La2Ni3RhAs4 (P-4m2); r2SCAN; volume 17 Å³/atom
zirconium iron nickel arsenide (Zr4FeNiAs2) (#6); r2SCAN; volume 18 Å³/atom
cesium neodymium zinc telluride (CsNdZnTe3) (#63); r2SCAN+rVV10; volume 37 Å³/atom; vs measured: volume = 36.83 Å³/atom (153 K, diffraction)
Cr-Ni-Ga compound CrNi14Ga (#123); r2SCAN; volume 11 Å³/atom